* IrSn (space group P-3m1, no. 164), neutral vacant iridium site (VIr), periodic cell with 36 atoms: PBE N(E) within ~0.4 eV of EF 0.474 states/eV per atom
* Hf2CuZnSi4 (space group P-4m2, no. 115), cadmium replacing zinc (CdZn), site fraction 1/4: PBE N(E) within ~0.4 eV of EF 0.174 states/eV per atom
* LuN (space group I4/mmm, no. 139), hafnium replacing lutetium (HfLu), biaxial ε∥ = -0.8% on (001), 12.5% Hf: WC N(E) within ~0.4 eV of EF 0.089 states/eV per atom
* ScOs2 (space group P63/mmc, no. 194): r2SCAN N(E) within ~0.4 eV of EF 0.845 states/eV per atom
* RhCo (space group P-6m2, no. 187), palladium replacing cobalt (PdCo), dopant: Pd, 12.5%: PBE N(E) within ~0.4 eV of EF 1.183 states/eV per atom, electron spin polarization in an energy window around EF -21.64 %, total spin magnetic moment of the cell 19.15 μB, max. atomic spin moment ms 2.020 μB
* NbRu2Al (space group P4/mmm), neutral Ru vacancy, 32-atom cell: LDA N(E) within ~0.4 eV of EF 0.379 states/eV per atom
* Hf3ZrTi2N6 (space group Pm, no. 6), sulfur replacing nitrogen (SN) (site 6 of 6), site fraction 1/12: LDA N(E) within ~0.4 eV of EF 0.366 states/eV per atom
* Nb4TaC2N3 (space group Pm, no. 6): r2SCAN N(E) within ~0.4 eV of EF 0.441 states/eV per atom
* ZrTi5N6 (space group C2/m, no. 12), neutral vacant nitrogen site (VN) (next to 6 Ti), periodic cell with 24 atoms: r2SCAN+D3(BJ)-ATM N(E) within ~0.4 eV of EF 0.416 states/eV per atom
* rock-salt ScAs (space group Fm-3m, no. 225): vdW-DF-C09 N(E) within ~0.4 eV of EF 0.144 states/eV per atom
* AgAlTe2 (space group Pm, no. 6), platinum replacing silver (PtAg) (site 2 of 4), site fraction 1/8: r2SCAN N(E) within ~0.4 eV of EF 0.422 states/eV per atom
* alpha-SnO (space group P4/nmm), under +0.5% of biaxial strain in the (001) plane: r2SCAN+D3(BJ) N(E) within ~0.4 eV of EF 0.029 states/eV per atom
* MoAs (space group P63/mmc, no. 194), phosphorus replacing arsenic (PAs), dopant: P, 6.25%: PBEsol N(E) within ~0.4 eV of EF 0.474 states/eV per atom
* A15 Nb3Ge: PBEsol (remark: doubtful) N(E) within ~0.4 eV of EF 1.041 states/eV per atom
* Ti3Mo3C4Si2 (space group P3m1, no. 156): PBE N(E) within ~0.4 eV of EF 0.492 states/eV per atom
* delta-TiN, tin replacing titanium (SnTi), site fraction 1/16: PBEsol N(E) within ~0.4 eV of EF 0.365 states/eV per atom
* hcp Cu (space group P63/mmc), Zn substituting for Cu, under -1.2% of biaxial strain in the (0001) plane, 2.78% Zn: PBEsol N(E) within ~0.4 eV of EF 0.313 states/eV per atom
* Pt (space group Fm-3m, no. 225), substitutional cadmium impurity (CdPt), site fraction 1/27: PBE N(E) within ~0.4 eV of EF 1.364 states/eV per atom
* fluorite-type Al2Cu, germanium replacing aluminum (GeAl), dopant: Ge, 25%: LDA N(E) within ~0.4 eV of EF 0.258 states/eV per atom
* Ru3Rh2NiAl6 (space group C2/m, no. 12): PBEsol N(E) within ~0.4 eV of EF 0.258 states/eV per atom
* NbWTe4 (space group P-6m2), neutral W interstitial, 24-atom cell: BLYP (remark: doubtful: the average over energy may be far from the value at the Fermi level itself, and can even change the other way) N(E) within ~0.4 eV of EF 0.532 states/eV per atom
* Nb3V2CN4 (space group Amm2), B substituting for N (site 2 of 4), 12.5% B: r2SCAN N(E) within ~0.4 eV of EF 0.490 states/eV per atom
* beta-Co: PBE N(E) within ~0.4 eV of EF 1.054 states/eV per atom, electron spin polarization in an energy window around EF -68.83 %, max. atomic spin moment ms 1.657 μB [lab value: Co (cubic close-packed (fcc), nanocrystalline, Fm-3m): ordered moment 1.8 μB (film, 21.6 nm, for Co, 300 K, SQUID magnetometry)]
* GaAlNAs (space group R3m, no. 160), neutral vacant gallium site (VGa), periodic cell with 28 atoms: PBEsol N(E) within ~0.4 eV of EF 0.176 states/eV per atom
* NbSSe, sheet, under +1% of biaxial strain in its plane: PBE (remark: doubtful) N(E) within ~0.4 eV of EF 0.702 states/eV per atom
* NaCl-type VO, molybdenum replacing vanadium (Mo_V), site fraction 1/16: PBEsol N(E) within ~0.4 eV of EF 1.185 states/eV per atom
* CaCuP (space group P63/mmc): PBEsol (remark: doubtful) N(E) within ~0.4 eV of EF 0.133 states/eV per atom
* NbW2MoS8 (space group P-6m2, no. 187), neutral niobium interstitial (Nb_i), periodic cell with 36 atoms: PBE+D3(BJ) N(E) within ~0.4 eV of EF 0.371 states/eV per atom
* rhombohedral Bi (space group R-3m, no. 166), substitutional tin impurity (SnBi), dopant: Sn, 12.5%: r2SCAN N(E) within ~0.4 eV of EF 0.326 states/eV per atom
* MoTaTe4 (space group P-6m2, no. 187), scandium replacing molybdenum (ScMo), site fraction 1/4: vdW-DF-C09 (remark: doubtful: the cells may differ in a second way, such as a distortion that only some of them made, so their differences needn't come from the stated change) N(E) within ~0.4 eV of EF 0.711 states/eV per atom
* Mg3MnZn2O6 (space group P3m1), neutral Mg vacancy (site 1 of 3), 36-atom cell: PBEsol (remark: not the ground state) N(E) within ~0.4 eV of EF 0.116 states/eV per atom, electron spin polarization in an energy window around EF 82.49 %, total spin magnetic moment of the cell 13 μB, max. atomic spin moment ms 3.399 μB
* TaNbC2 (space group P-6), Pb substituting for Ta (3-fold site), 16.7% Pb: PBEsol N(E) within ~0.4 eV of EF 0.417 states/eV per atom